DFT results

## CrNb3Zr2N6 (space group P3m1, trigonal), spins alternating (10-10) planes
GGA-PBEsol results
density of states within about 0.4 eV of the Fermi level: 0.464 states/eV per atom
largest spin moment on one atom: 1.840 μB
energy relative to the ferromagnetic start: 147.1 meV per Cr atom

## CoIr2Nb (space group Ama2, orthorhombic)
PET-OMat-S (machine-learned potential) results
formation energy: -0.45 eV/atom

## Cu2SrO3 (space group Cmmm, orthorhombic), +3% uniaxial strain along [001]
MACE-MPA-0 (machine-learned potential) results
volume: 14.0 Å³/atom

## FeAlNa2O4 (space group P2/m, monoclinic)
r2SCAN meta-GGA results
magnetic moment: 0.00 μB/atom

## HfSiO4 (space group Cmmm, orthorhombic)
DFT-LDA results
hole mass (harmonic mean over directions): 1.625 m_e

## VPt3S8 (space group C2/m)
SevenNet-0 (machine-learned potential) results
remark: doubtful: it includes the strain energy of another functional's geometry
formation energy: -0.44 eV/atom

## Ti5LuHfSc (space group Amm2, orthorhombic)
MACE-MPA-0 (machine-learned potential) results
bulk modulus: 95 GPa

## Ge6Se5Te (space group C2/m, monoclinic), at 8 GPa
r2SCAN meta-GGA results
longest distance from Ge to its first shell of neighbours: 2.825 Å
change in volume: -12.32 %

## Au3Ta2 (space group I4/mmm, tetragonal), +2% uniaxial strain along [100], other dimensions held
r2SCAN meta-GGA results
computed band gap: 0.00 eV

## Al4CuRu (space group P4/mmm, tetragonal), +1.5% biaxial strain in the (001) plane
DFT-LDA results
remark: doubtful
energy relative to the unstrained cell: 3.242 meV/atom

## Zr3Ca4O10 (space group I4/mmm, tetragonal), at 6 GPa
r2SCAN+rVV10 results
hole mass (harmonic mean over directions): 1.342 m_e

## Cu3YLa2O6 (space group C2/m, monoclinic)
GGA-PBEsol results
shortest distance from O to its first shell of neighbours: 1.795 Å
longest distance from O to its first shell of neighbours: 1.803 Å

## 1T-TiSe2
r2SCAN+D3(BJ) results
density of states within about 0.2 eV of the Fermi level: 0.222 states/eV per atom
mean Fermi velocity: 3.231 10⁵ m/s
shear modulus (Hill average): 26.44 GPa
Young's modulus (Hill average): 64.43 GPa
elastic constant C11: 121.1 GPa
elastic constant C12: 26.96 GPa
expt.: C11 = 120 GPa (trigonal, single crystal, inelastic neutron scattering), C12 = 42 GPa (trigonal, single crystal, inelastic neutron scattering)

## Co4FeZr (space group F-43m, cubic), -2.4% biaxial strain in the (001) plane
CHGNet 0.3.0 (machine-learned potential) results
energy relative to the unstrained cell: 8.329 meV/atom
mean in-plane stress, positive in tension: -4.467 GPa

## InZn2P2 (space group I4/mmm, tetragonal)
HSE06 hybrid DFT results
remark: without LO-TO splitting
highest zone-center phonon: 281 cm-1

## InAlGa2Mn2 (space group Amm2, orthorhombic)
PET-OMat-S (machine-learned potential) results
volume: 17.3 Å³/atom

## wurtzite ZnSe (space group P63mc), +1.5% uniaxial strain along [11-20]
HSE06 hybrid DFT results
computed smallest direct gap: 2.321 eV
hole mass (harmonic mean over directions): 0.383 m_e
energy relative to the unstrained cell: 1.230 meV/atom
uniaxial stress, positive in tension: 1.129 GPa
expt.: unstrained ZnSe (wurtzite, P63mc): band gap = 2.8 eV (300 K, direct); unstrained ZnSe (zincblende, F-43m): hole mass = 0.6 m_e

## BaFe4O7 (space group P63/m)
GGA-PBEsol results
remark: not the ground state; doubtful
formation energy: -1.56 eV/atom

## TiMo3S6Te2 (space group P3m1), +1.6% biaxial strain in the (0001) plane, other dimensions held
vdW-DF2 results
density of states within about 0.4 eV of the Fermi level: 0.260 states/eV per atom

## Ni2Li7 (space group P-31m, trigonal)
MACE-MPA-0 (machine-learned potential) results
remark: without LO-TO splitting
highest zone-center phonon: 401 cm-1

## MoSi2-type AlCr2, +2% uniaxial strain along [100]
GGA-PBEsol results
density of states within about 0.2 eV of the Fermi level: 0.858 states/eV per atom
mean Fermi velocity: 2.700 10⁵ m/s
energy relative to the unstrained cell: 4.252 meV/atom
uniaxial stress, positive in tension: 5.498 GPa

## CoIrV6 (space group I4/mmm, tetragonal)
DFT-LDA results
density of states within about 0.2 eV of the Fermi level: 1.081 states/eV per atom
largest spin moment on one atom: 0.006 μB

## BaSrGa2 (space group P2/m), P-1 order with 56% unlike pairs
PET-MAD-S 1.6 (machine-learned potential) results
remark: doubtful: the cells may differ in a second way, such as a distortion that only some of them made, so their differences needn't come from the stated change
energy relative to the Cmcm order: -6.312 meV/atom

## Cu6CaGe2 (space group P4/mmm, tetragonal)
r2SCAN meta-GGA results
density of states within about 0.2 eV of the Fermi level: 0.271 states/eV per atom
shear modulus (Hill average): 43.65 GPa
Young's modulus (Hill average): 114.9 GPa
elastic constant C11: 189.2 GPa
elastic constant C12: 26.98 GPa
elastic constant C13: 87.85 GPa

## Ge4Te3Se (space group Pm-3m, cubic)
GGA-PBEsol results
shear modulus (Hill average): 46.23 GPa
Young's modulus (Hill average): 109.1 GPa
elastic constant C11: 175.5 GPa
elastic constant C12: -2.51 GPa
elastic constant C44: 28.87 GPa
Poisson's ratio (Hill average): 0.180

## Zr2BiNaO6 (space group C2/m, monoclinic)
ωB97X results
computed smallest direct gap: 8.860 eV

## Y2AsSb (space group R-3m, rhombohedral)
HSE06 hybrid DFT results
remark: doubtful: it includes the strain energy of another functional's geometry
formation energy: -1.59 eV/atom

## wolframite-type MoNiO4
M06-SX results
largest spin moment on one atom: 1.767 μB
expt.: MoNiO4 (C2/m): ordered moment = 1.45 μB (for Ni, 1.5 K, neutron powder diffraction)

## Ba2ZnSeO6 (space group Fm-3m), +1.2% uniaxial strain along [001]
HSE06 hybrid DFT results
volume: 12.7 Å³/atom

## Sc3As2Se (space group P63/mmc, hexagonal), +1.5% uniaxial strain along [0001]
GGA-PBEsol results
volume: 20.1 Å³/atom

## HgSe (space group I4/mmm)
HSE06 hybrid DFT results
computed band gap: 0.00 eV
expt.: HgSe (F-43m): band gap = 0.0 eV (zero-gap material)

## Cr2B (space group I4/mcm, tetragonal), -2% biaxial strain in the (001) plane
r2SCAN+rVV10 results
density of states within about 0.2 eV of the Fermi level: 0.710 states/eV per atom
energy relative to the unstrained cell: 14.27 meV/atom
mean in-plane stress, positive in tension: -12.77 GPa